DFT results

Compound & Symmetry & Case & Method & Remark & Result & experiment \\
\hline
antiperovskite Ca$_3$PbO & - & (110) surface plane & r²SCAN+rVV10 & - & workfunction 1.97 eV & Ca3PbO (Pm-3m): work function 3.5 eV (single crystal, (001) face, UPS) \\
TlCu3S3 & Pm-3n & (111) surface & r2SCAN & - & workfunction 5.23 eV & - \\
Sr$_2$Sc$_2$O$_5$ & Ima2 & - & HSE06 & - & calculated energy band gap 4.73 eV & - \\
ZrPdGe & Pnma & - & r2SCAN & - & theoretical density 8.73 g/cm3; decomposition energy (negative if stable) -152 meV per atom; crystal binding energy relative to isolated atoms 5.50 eV per atom; electronic density of states at the Fermi level N(E$_F$) 0.06 per eV per atom & - \\
MgGeTeO6 & R3 & - & HSE06 & - & volume per atom 11.5 Å3/atom & - \\
YBiO$_3$ & R3c & - & HSE06 & without LO-TO splitting & highest-frequency Γ mode without LO–TO splitting 631 cm-1 & - \\
NaCaAlSi$_2$O$_7$ & P2$_1$ & - & HSE06 & - & calculated smallest direct band-gap energy E$_g$,dir 6.74 eV & - \\
CsSn$_4$S$_8$ & R$\bar{3}$m & - & r2SCAN & - & net spin moment 0.00 μ_B/atom & - \\
Ba$_2$Pd$_{10}$H & Cmm2 & - & r2SCAN & - & theoretical density 9.42 g/cm3; decomposition energy (negative if stable) -5 meV per atom; crystal binding energy relative to isolated atoms 4.01 eV per atom; electronic density of states at the Fermi level N(E$_F$) 0.86 per eV per atom & - \\
niobium phosphide & I4$_1$md & (105) surface plane & r2SCAN & - & specific surface energy 2.34 J m-2 & - \\
V3MoO6 & R3 & element: O, face: (0 0 1) & r²SCAN+U & - & energy to create one oxygen vacancy on a crystal facet 5.32 eV & - \\
BaHfSe$_3$ & P$\bar{1}$ & - & r²SCAN+rVV10 & - & net spin moment 0.00 μ_B/atom & - \\
Y$_{11}$RhF$_{36}$ & P1 & - & r2SCAN & - & theoretical density 5.30 g/cm3; decomposition energy (negative if stable) 73 meV per atom; crystal binding energy relative to isolated atoms 5.91 eV per atom & - \\
Ba$_2$OSe & P4/nmm & - & HSE06 & - & calculated energy band gap 3.03 eV & - \\
half-Heusler zirconium nickel tin & - & - & r2SCAN & - & volume per atom 19.1 Å3/atom & volume 19.04 Å³/atom (diffraction) \\
ordered Mg$_{0.5}$Zn$_{0.5}$Te & P$\bar{4}$m2 & Li$_{\mathrm{Mg}}$ & derived from HSE06, and from the study of a defect (r²SCAN+rVV10, against HSE06's band edges, with one trapped carrier's self-interaction removed) & - & energy separation between the dopant's acceptor level and the closer band edge 0.33 eV & - \\
CaHf2N3 & Pnma & - & r2SCAN & - & elastic shear modulus 162 GPa; Young's modulus E 386 GPa & - \\
HfMnNi6 & P63/mmc & - & r2SCAN & - & highest magnetic moment on any atom 3.68 μB; volume magnetization μ$_{0M}$ 0.66 T; modulus of the electron spin polarization P(E$_F$) 9 %; E(lowest non-FM order) − E(FM) 146 meV per magnetic atom & - \\
LiEuCu2Ge2 & P-3m1 & - & r2SCAN & - & highest magnetic moment on any atom 6.74 μB; volume magnetization μ$_{0M}$ 0.00 T; modulus of the electron spin polarization P(E$_F$) 0.00 %; E(lowest non-FM order) − E(FM) -11 meV per magnetic atom & - \\
LiBaYTe$_3$ & Cmcm & - & r²SCAN+rVV10 & - & bulk modulus K 37 GPa & - \\
orthorhombic yttrium cobaltite & - & - & r2SCAN & - & formation energy per atom -2.61 eV per atom & - \\
Ba$_6$Sc$_2$Al$_4$O$_{15}$ & P2/c & - & DD-RSH-CAM with spin-orbit coupling & - & calculated energy band gap 6.91 eV & - \\
Zr$_3$TlO & Cmcm & - & r2SCAN & - & bulk modulus K 134 GPa & - \\
Na$_2$SrI$_4$ & Cmmm & (110) surface plane & r²SCAN+rVV10 & - & specific surface energy 0.21 J m-2 & - \\